First-principles data

At the PET-MAD-S 1.6 (machine-learned potential) level, CaCrO4 (I41/amd) shows a volume of 14 Å3/atom. Experiment gives CaCrO4 (I41/amd) a volume of 13.89 Å³/atom (diffraction).